compound & symmetry & case & method & remark & result & measured \\
\hline
TiMo & R-3m & under an applied pressure of 1.5 GPa & revTPSS & - & density of states within about 0.2 eV of the Fermi energy 1.223 states/eV per atom; average v$_{F}$ 4.164 10⁵ m/s & - \\
Y$_{2}$AgGa & P4/mmm & under an applied pressure of 6 GPa & DFT-PBEsol & - & density of states within about 0.2 eV of the Fermi energy 0.645 states/eV per atom & - \\
gamma′-Ni$_{3}$Al & - & +0.8% uniaxial strain parallel to [001] & DFT-PBE & - & density of states within about 0.2 eV of the Fermi energy 0.879 states/eV per atom; average v$_{F}$ 2.402 10⁵ m/s; spin polarization ratio near the Fermi energy -38.77 %; maximum site-projected spin moment 0.247 μB & unstrained Ni3Al (cubic Cu3Au type (L1_2), Pm-3m): ordered moment 0.075 μB (for Ni, magnetisation) \\
Cu$_{2}$SnSiO$_{4}$ & Cm & - & LDA+U & - & density of states within about 0.2 eV of the Fermi energy 0.376 states/eV per atom & - \\
Sn$_{3}$Si$_{5}$ & P3m1 & at the lattice parameters of Ge$_{3}$Si$_{5}$ & DFT-PBE & - & density of states within about 0.2 eV of the Fermi energy 0.235 states/eV per atom & - \\
TiOsP & P-62m & - & rSCAN & doubtful: the average over energy may be far from the value at the Fermi level itself, and can even change the other way & density of states within about 0.2 eV of the Fermi energy 0.656 states/eV per atom & - \\
ZrWMo$_{2}$N$_{4}$ & P2/m & - & DFT-PBE & - & density of states within about 0.2 eV of the Fermi energy 0.461 states/eV per atom & - \\
Mn$_{2}$As & P4/nmm & -2.4% uniaxial strain parallel to [110] & DFT (LDA) & - & density of states within about 0.2 eV of the Fermi energy 0.569 states/eV per atom; spin polarization ratio near the Fermi energy -43.26 %; maximum site-projected spin moment 3.018 μB & unstrained Mn2As (Cu2Sb (C38) type, P4/nmm): ordered moment 3.5 μB (for Mn, 298 K, B site, neutron diffraction) \\
Ni$_{2}$Cu$_{3}$Al$_{5}$ & P4/mmm & +1.5% shear deformation between [001] and [100] & DFT-PBEsol & - & density of states within about 0.2 eV of the Fermi energy 0.226 states/eV per atom & - \\
CeLaCo2Si2 & P4mm & +1% biaxial strain in the (001) plane & DFT-PBE & doubtful & density of states within about 0.2 eV of the Fermi energy 1.336 states/eV per atom; spin polarization ratio near the Fermi energy 72.56 % & - \\
Cd2SnSe2Te & I4/mmm & - & DFT-PBE & - & density of states within about 0.2 eV of the Fermi energy 0.225 states/eV per atom & - \\
PbHgO$_{2}$ & Pmma & - & DFT (LDA) & - & density of states within about 0.2 eV of the Fermi energy 0.226 states/eV per atom & - \\